Compound & Space group & System & experiment & Theory & Volume [Å³/atom] \\
\hline
tetragonal N2 O7 V1 & I4/mcm, #140 & - & - & r²SCAN+U+rVV10 & 13.2 \\
tetragonal manganese zirconium oxide (MnZrO4) & I4_1md, #109 & - & - & DFT-r2SCAN & 11.0 \\
Zn3Ti2N4 & I4/mmm & - & - & DFT-r2SCAN & 10.4 \\
monoclinic iron tantalum telluride (FeTa2Te6) & P2_1/m, #11 & - & - & r²SCAN+rVV10 & 27.4 \\
hexagonal thallium iron oxide (TlFeO3) & P6_3/mmc, #194 & - & TlFeO3 (Pnma): volume 11.28 Å³/atom (diffraction) & r²SCAN+rVV10 & 12.4 \\
rhombohedral Ge7 Rb7 Si1 Te12 Tl1 & R3, #146 & - & - & r²SCAN+rVV10 & 35.9 \\
orthorhombic Ge1 Te4 Tm2 & Pnma, #62 & - & - & r²SCAN+rVV10 & 31.9 \\
GaTaO2 & Cmmm & - & - & DFT-r2SCAN & 16.2 \\
NiPd6Hg5 & P4/nmm & - & - & DFT-r2SCAN & 16.7 \\
monoclinic manganese iron tin selenide (MnFeSnSe3) & Pm, #6 & - & - & r²SCAN+rVV10 & 23.0 \\
triclinic C1 O4 Tl4 & P-1, #2 & - & - & DFT-r2SCAN & 20.9 \\
monoclinic Fe3O4 (ferrosoferric oxide) & P2/m, #10 & - & Fe3O4 (Fd-3m): volume 10.56 Å³/atom (diffraction) & r²SCAN+U & 11.0 \\
monoclinic tantalum rhenium selenide (TaReSe3) & Pm, #6 & ISPIN = 1 & - & r²SCAN+rVV10 & 19.4 \\
cubic cesium nickel manganese fluoride (Cs16Ni7MnF48) & Fm-3m, #225 & - & - & r²SCAN+U & 19.6 \\
hexagonal zirconium rhenium silicide (ZrReSi) & P-62m, #189 & - & - & DFT-r2SCAN & 16.0 \\
orthorhombic rubidium magnesium niobium oxide (RbMgNbO4) & Pna2_1, #33 & - & - & DFT-r2SCAN & 18.6 \\
cubic Mn3Si (trimanganese silicide) & Pm-3n, #223 & - & Mn3Si (Fm-3m): volume 11.71 Å³/atom (diffraction) & DFT-r2SCAN & 12.7 \\
B2O3 & P1 & - & B2O3 (P3121): volume 9.05 Å³/atom (diffraction) & r²SCAN+rVV10 & 13.7 \\
MgMo2B2 & Cmmm & - & - & DFT-r2SCAN & 11.9 \\
βII-dilithium manganese silicate & - & - & volume 10.52 Å³/atom (295 K, diffraction) & DFT-HSE06 & 10.5 \\
Sr2RuO5 & Pnma & - & - & DFT-r2SCAN & 14.3 \\
Fe2Si2O7 & C2/m & - & - & r²SCAN+U & 10.7 \\
triclinic O6 S2 Sr4 & P1, #1 & - & - & DFT-r2SCAN & 17.5 \\
orthorhombic aluminum silicide (AlSi) & Cmmm, #65 & - & - & DFT-r2SCAN & 17.7 \\